First-principles data

PtNiSi$_2$ (Pmc2$_1$, orthorhombic) | LDA | lattice constant a: 3.425 Å | lattice constant b: 5.751 Å | lattice constant c: 5.339 Å | density: 9.787 g/cm³ | mean distance to the nearest neighbour: 2.304 Å | shortest distance between two atoms: 2.280 Å
KO$_3$Cl, film, in (010) orientation,, film thickness ~11 Å | PBEsol | lattice constant a: 4.632 Å | lattice constant b: 7.024 Å | mean distance to the nearest neighbour: 1.739 Å | height between the outermost atoms: 10.62 Å
Fe3Sn (P63/mmc) | PBEsol | lattice constant a: 5.352 Å | lattice constant c: 4.253 Å | density: 9.010 g/cm³ | mean distance to the nearest neighbour: 2.499 Å | shortest distance between two atoms: 2.439 Å [measured: a = 5.464, c = 4.353 Å (powder, X-ray diffraction)]
TaMoSe4, sheet | PBEsol | lattice constant a: 3.348 Å | lattice constant b: 5.812 Å | mean distance to the nearest neighbour: 2.541 Å | height between the outermost atoms: 3.338 Å | mean distance from Ta to its 6 nearest neighbours: 2.564 Å
Zr$_{10}$Al$_6$O (P$\bar{3}$1m, trigonal) | PBE | lattice constant a: 8.303 Å | lattice constant c: 5.513 Å
CdGa2Se4 (C2), under +1.5% of biaxial strain in the (110) plane | PBE | lattice constant a: 8.227 Å | lattice constant b: 11.14 Å | lattice constant c: 5.883 Å
MnFe (Pm$\bar{3}$m, cubic) | LDA | lattice constant a: 2.741 Å | density: 8.929 g/cm³ | mean distance to the nearest neighbour: 2.374 Å | shortest distance between two atoms: 2.374 Å
Ru$_2$IrCo (P3m1, trigonal) | PBE | lattice constant a: 2.705 Å | lattice constant c: 25.34 Å
ilmenite-type NaNbO$_3$ (R$\bar{3}$, rhombohedral) | PBE | lattice constant a: 5.384 Å | lattice constant c: 15.88 Å | density: 4.096 g/cm³ | mean distance to the nearest neighbour: 1.997 Å | mean distance from Nb to its 3 nearest neighbours: 1.899 Å [measured: a = 5.343, c = 15.649 Å (time-of-flight powder neutron diffraction); NaNbO3 (natroniobite): density 4.4 g/cm³ (natural mineral, specific gravity)]
GeS$_2$ (C2/m, monoclinic) | r2SCAN+D3(BJ) | lattice constant a: 10.71 Å | lattice constant b: 5.855 Å | lattice constant c: 5.935 Å
ordered Sr$_{0.25}$Ca$_{0.75}$Mg$_2$ (P3m1, trigonal) | PBEsol | lattice constant a: 6.250 Å | lattice constant c: 10.04 Å
HfZrN2 (P4/mmm) | PBEsol | lattice constant a: 3.198 Å | lattice constant c: 4.527 Å
alpha-BiFeO$_3$ | PBE | lattice constant a: 5.619 Å | lattice constant c: 14.02 Å [measured: a = 5.58, c = 13.9 Å (rhombohedral R3c perovskite, 298 K, hexagonal axes)]
Sr2PdO3 (Immm), under +3.6% of biaxial strain in the (001) plane | PBE | lattice constant a: 3.715 Å | lattice constant b: 4.178 Å | lattice constant c: 12.69 Å [measured: Sr2PdO3 (Immm): a = 3.539, b = 3.985, c = 12.847 Å (diffraction, on the paper's own axes)]
MgZn3O4 (I222), Cl substituting for O, under -1.5% of biaxial strain in the (100) plane, 1 in 16 | PBE | lattice constant a: 4.545 Å | lattice constant b: 4.879 Å | lattice constant c: 9.087 Å | mean distance from the doped site to its 4 nearest neighbours: 2.397 Å | change in volume per atom: 3.529 %
ordered Ba$_{0.5}$Sr$_{0.5}$TiO$_3$ (Amm2, orthorhombic), niobium substitutional on titanium (Nb$_{\mathrm{Ti}}$), substituted fraction x = 1/8 | r2SCAN | lattice constant a: 3.968 Å | lattice constant b: 7.945 Å | lattice constant c: 7.947 Å | mean distance from the doped site to its 6 nearest neighbours: 1.987 Å | change in volume per atom: 0.592 %
CuSiO$_3$ (Pmma, orthorhombic) | PBE+D3(BJ) (remark: not the ground state) | lattice constant a: 8.545 Å | lattice constant b: 2.851 Å | lattice constant c: 4.716 Å | density: 4.036 g/cm³ | mean distance to the nearest neighbour: 1.698 Å | mean spacing of the layers: 4.716 Å [measured: a = 8.774, b = 2.833, c = 4.636 Å (orthorhombic, CuGeO3 type, powder, standard setting, X-ray diffraction, on the paper's own axes)]
ordered MoP$_{0.5}$As$_{1.5}$ (Cm, monoclinic), silicon substitutional on phosphorus (Si$_{\mathrm{P}}$), substituted fraction x = 1/6 | PBEsol | lattice constant a: 8.921 Å | lattice constant b: 3.240 Å | lattice constant c: 7.626 Å | mean distance from the doped site to its 6 nearest neighbours: 2.545 Å | change in volume per atom: 0.127 %
Cd$_2$PCl (R3m, rhombohedral), sulfur substitutional on chlorine (S$_{\mathrm{Cl}}$), biaxially strained by +2.4% in the ordered crystal's own (0001) plane, 1 out of 7 | PBEsol | lattice constant a: 4.392 Å | mean distance from the doped site to its 4 nearest neighbours: 2.564 Å
InGa3Al2N6 (Cm) | PBE | lattice constant a: 11.97 Å | lattice constant b: 3.239 Å | lattice constant c: 7.714 Å | density: 5.313 g/cm³ | mean distance to the nearest neighbour: 1.941 Å | β of the conventional cell: 105.1 °
NbWMoS$_6$ (Cm, monoclinic) | PBE+D3(BJ) | lattice constant a: 11.88 Å | lattice constant b: 3.208 Å | lattice constant c: 9.461 Å | density: 5.966 g/cm³ | mean distance to the nearest neighbour: 2.410 Å | β of the conventional cell: 119.3 °
ordered Ge$_{1.5}$Si$_{1.5}$C (Pmm2, orthorhombic), boron substitutional on germanium (B$_{\mathrm{Ge}}$) (site 5 of 6), dopant: B, 8.33% | PBEsol | lattice constant a: 3.417 Å | lattice constant b: 3.491 Å | lattice constant c: 20.11 Å | mean distance from the doped site to its 4 nearest neighbours: 2.023 Å | change in volume per atom: -3.423 %
Si2GeC (P63mc), B substituting for C, 1 in 8 | PBE | lattice constant a: 3.471 Å | lattice constant c: 11.95 Å | mean distance from the doped site to its 4 nearest neighbours: 2.063 Å | change in volume per atom: 0.645 %
LaYAuCuO$_4$ (P$\bar{6}$m2, hexagonal), silver substitutional on copper (Ag$_{\mathrm{Cu}}$), substituted fraction x = 1/6 | PBEsol | lattice constant a: 3.686 Å | lattice constant c: 23.25 Å | mean distance from the doped site to its 2 nearest neighbours: 1.988 Å | change in volume per atom: 0.593 %